Task: estimate the PBE result for a rhombohedral F4PbSr(11-20) slab (space group R-3m, rhombohedral) (6.2 Å thick film).
Answer: ionisation energy 5.64 eV

Q: What does PBEsol give for V_Ti^{0} in orthorhombic IrO4Ti (space group Cmmm, orthorhombic) (relative to the pure elements, supercell of 24 atoms)?
A: The defect formation enthalpy ΔHf is 9.61 eV.

Task: estimate the r2SCAN result for a rhombohedral Cu3Ni(11-20) slab (space group R-3m, rhombohedral) (7.5 Å thick film).
Answer: net magnetization 0.12 Bohr magnetons per atom

Task: estimate the rSCAN result for an orthorhombic P4Sr3(010) slab (space group Fdd2, orthorhombic) (12.9 Å thick film).
Answer: electron affinity χ 2.28 eV

Task: estimate the PBE result for a free-standing 2D crystal of Ge3PbSSe2Te (remark: doubtful).
Answer: electron affinity χ 3.24 eV

Q: What does LDA give for a rhombohedral FeMnSSe(11-20) slab (space group R3m, rhombohedral) (7.0 Å thick film) (remark: doubtful)?
A: The density of states within about 0.2 eV of the Fermi energy is 0.829 states/eV per atom, the spin polarization near EF is -16.83 % and the maximum local spin moment is 3.106 μ_B.

Q: What does PBEsol give for V_B^{0} in AlB2-type B2Y (space group P6/mmm, hexagonal) (Y-rich case, periodic cell with 24 atoms) (remark: doubtful: it includes the strain energy of another functional's geometry)?
A: The defect formation enthalpy ΔHf is 1.29 eV.

Experimentally, CCaO3 (R-3c) has a = 4.98, c = 17.02 Å (calcite) and a density of 2.7 g/cm³ (calcite (Iceland spar), 290 K).
Q: What does PBE give for calcite CCaO3?
A: The a is 5.054 Å, the lattice constant c is 17.24 Å, the calculated density is 2.615 g/cm³, the average nearest-neighbor distance ⟨dNN⟩ is 1.517 Å and the average distance from C to its 3 nearest neighbors is 1.300 Å.

Task: estimate the HSE06 result for a sheet of ZnBi2Te4 (space group R-3m) (2 layers).
Answer: ionisation energy 4.99 eV

Task: estimate the PBE result for a CuPt-ordered GaInSb2(11-20) slab (4.5 Å thick film).
Answer: ionisation energy 4.84 eV

In the lab, the (0001) surface of Re (P63/mmc) shows a work function of 5.15 eV ((0001) face).
Task: estimate the r2SCAN result for the (0001) surface of hcp Re (space group P63/mmc) (11.1 Å film).
Answer: electron work function 4.99 eV

Q: What does PBEsol give for Sn_In (site 1 of 3) in tetragonal As4In5Sb (space group I-4m2, tetragonal) (x_Sn = 20%) (remark: doubtful: the k-mesh, or the interpolation on it, may be too coarse)?
A: The average nearest-neighbor distance at the 4-coordinate dopant site is 2.664 Å.

In experiments on N4Si3 (amorphous), the band gap is 5.0 eV (298 K).
Q: What does PBE0@PBE give for β-N4Si3?
A: The theoretical E_gap is 6.42 eV.

Task: estimate the PBE result for trigonal CNb2 (space group P-3m1, trigonal).
Answer: density of states within about 0.2 eV of the Fermi energy 0.458 states/eV per atom

Task: estimate the HSE06@PBE result for a rutile GeO2(100) slab (8.8 Å thick film).
Answer: ionisation energy 9.87 eV

Q: What does rigid-ion Morse (force field) give for a rock salt OZn(001) slab (14.9 Å thick film)?
A: The surface formation energy is 1.01 J m⁻².